r2SCAN meta-GGA predicts that Na2In3BrCl4 (No. 12) has a volume of 28.6 Å³/atom.

r2SCAN+D3(BJ) predicts that La2AsSe (P4/mmm) has a volume of 28.6 Å³/atom.

HSE06 hybrid DFT predicts that Rb2TlInTe2 (No. 6) has a volume of 43.2 Å³/atom.

PET-OMat-S+D3(BJ) (machine-learned potential) gives BCl3 (P63/m) a volume of 26.7 Å³/atom. As measured, BCl3 (P63/m) has a volume of 26.21 Å³/atom (diffraction).